According to PBEsol+D3(BJ), a boron dopant on a silicon site (site 2 of 2) in SnSi2N4 (P21/m) (1-in-8 replacement) (remark: doubtful: the moment doesn't fit the electron count, so bands are partly filled on this k-mesh) has a net spin magnetisation per cell of 0.640 Bohr magnetons and a largest local magnetic moment (spin contribution) of 0.235 Bohr magnetons.
At the PBE level, the (100) surface of In3NPAs (Imm2) (4.0 Å film) shows an ionization potential (IP) of 4.60 eV.
According to PBEsol, the neutral oxygen self-interstitial in tetragonal spinel lithium zinc niobate (28-atom simulation cell) has a maximum host-atom displacement of 0.761 Å.
According to PBE, a (10-10) slab of NbTaC2 (R-3m) (d_slab = 4.6 Å) has a surface energy per unit area of 3.39 J/m².
At the r²SCAN+D3(BJ) level, a neutral tellurium-site vacancy (next to 1 Sn and 2 Zr) in a sheet of SnZrTe4 (relative to the pure elements, supercell of 36 atoms) (remark: doubtful: it includes the strain energy of another functional's geometry) shows an E_form of 0.67 eV.
According to PBEsol, a (11-20) slab of CoFe (P-6m2) (d_slab = 6.1 Å) (remark: doubtful) has an average nearest-neighbor distance ⟨d_NN⟩ of 2.320 Å, an extent of the slab's atomic coordinates along the surface normal of 4.666 Å and a separation of the closest pair of atoms of 2.289 Å.
At the LDA level, a (111) slab of diamond-cubic germanium (Fd-3m) (13.3 Å thick hydrogen-passivated film) shows a computed minimum direct band gap of 0.546 eV.
At the LDA level, a selenium dopant on a sulfur site in HfSTe (P-6m2) (1-in-8 replacement) shows a density of electronic states g(E) within roughly 0.4 eV on either side of the Fermi level of 0.563 states/eV per atom.
According to PBEsol, Nb substituting for Ti (site 5 of 5) in TaTi7Si8 (Pmmm) (1 in 14) has a lattice constant a of 3.566 Å, a cell length b of 7.578 Å, a lattice parameter c of 8.515 Å, a ⟨d_NN⟩ (dopant site, 12-fold coordination) of 2.752 Å and a change in average atomic volume of 0.595 %.
At the RPBE level, the neutral gallium self-interstitial in Nb4GaSe8 (F-43m) (26-atom simulation cell) shows a density of electronic states g(E) within roughly 0.4 eV on either side of the Fermi level of 0.394 states/eV per atom.
When CuInTe2 (I-42d) is measured, the Young's modulus is 64 GPa (chalcopyrite, ultrasound). According to PBEsol, chalcopyrite copper indium telluride has an isotropic shear modulus μ (Hill approximation) of 20.71 GPa, a polycrystalline Young's modulus (Hill) of 54.66 GPa, a C11 of 68.11 GPa, a C12 of 42.80 GPa, a C13 of 41.47 GPa and a C33 of 67.18 GPa.
At the PBE level, a (100) slab of W3Ge2Si4 (Fmm2) (d_slab = 4.6 Å) shows an average nearest-neighbor distance ⟨d_NN⟩ of 2.560 Å, an extent of the slab's atomic coordinates along the surface normal of 3.198 Å and a separation of the closest pair of atoms of 2.480 Å.
At the rev-vdW-DF2 level, a (10-11) slab of CuAl (R-3m) (d_slab = 7.2 Å) (remark: doubtful: it includes the strain energy of another functional's geometry) shows a surface energy per unit area of 1.10 J/m².
According to revPBE, the (11-20) surface of MoRu (P-6m2) (6.8 Å film) has a density of electronic states g(E) within roughly 0.2 eV on either side of the Fermi level of 1.150 states/eV per atom.
According to PBEsol+D3(BJ), the (100) surface of Al3As2Sb (Imm2) (6.2 Å film) (remark: doubtful: it includes the strain energy of another functional's geometry) has a surface energy per unit area of 1.05 J/m².
At the PBEsol level, Mn substituting for Mo in NbMoN2 (P-6m2) (1 in 9) shows a substitutional energy of -0.56 eV.
According to HSE06@PBE, a (110) slab of rutile germanium oxide (d_slab = 6.3 Å) has an electron affinity χ of 6.02 eV.
Experiment gives ZrSiO4 (I41/a) a volume of 10.09 Å³/atom (diffraction). At the PBE level, reidite (zirconium orthosilicate) (I41/a) shows a V/N of 10.1 Å3/atom.
According to WC, the (11-20) surface of Y2ScAlO6 (P-6m2) (5.3 Å film) (remark: doubtful: it includes the strain energy of another functional's geometry) has a surface energy per unit area of 1.36 J/m².
At the rev-vdW-DF2 level, a (010) slab of Nb2As3P (Cm) (d_slab = 10.0 Å) shows a WF of 4.61 eV.
At the PBEsol level, a (10-10) slab of beta-diplatinum silicide (d_slab = 16.9 Å) shows a surface energy per unit area of 1.79 J/m².
At the HSE06@PBE level, a (10-10) slab of Al5GaN6 (P31m) (d_slab = 14.1 Å) shows an electron affinity χ of 2.52 eV.
At the LDA level, a (11-20) slab of Ni2SbAs (P-6m2) (d_slab = 11.3 Å) shows a WF of 5.00 eV.
According to PBEsol, HfZrSi2 (P21/m) has a density of electronic states g(E) within roughly 0.2 eV on either side of the Fermi level of 0.239 states/eV per atom.
According to SCAN, a free-standing 2D crystal of Bi2Se2Te has an electron affinity χ of 4.96 eV.
According to PET-MAD-S 1.6 (machine-learned potential), a (111) slab of Cu3Au-type Cu3Pt (d_slab = 10.8 Å) has a surface energy per unit area of 1.70 J/m².
At the r2SCAN level, a chlorine dopant on a sulfur site in orthorhombic palladium disulfide (1-in-16 replacement) shows a density of electronic states g(E) within roughly 0.4 eV on either side of the Fermi level of 0.219 states/eV per atom.
At the HSE06@PBE level, a (010) slab of monoclinic zinc tungstate (d_slab = 11.6 Å) shows an ionization potential (IP) of 8.54 eV.
Experiment gives SrF2 (Fm-3m) an ionisation energy of 10.96 eV (printed as work function, counted from valence band top). According to LDA, the (110) surface of fluorite SrF2 (Fm-3m) (6.0 Å film) has an ionization potential (IP) of 6.58 eV.
According to PBEsol, a (010) slab of monoclinic sodium hydroxide (d_slab = 5.1 Å) has a surface energy per unit area of 0.50 J/m².
At the LDA level, a free-standing 2D crystal of ZrGeTe4 (Cmc21) (1L) shows an electron affinity χ of 4.30 eV.
At the r2SCAN level, a sheet of Zr2TiSe6 (remark: doubtful: the cell and its end members may not have kept one structure) shows a mixing enthalpy ΔH_mix with respect to TiSe2 and ZrSe2 in the same 2D structure of 16.13 meV/atom.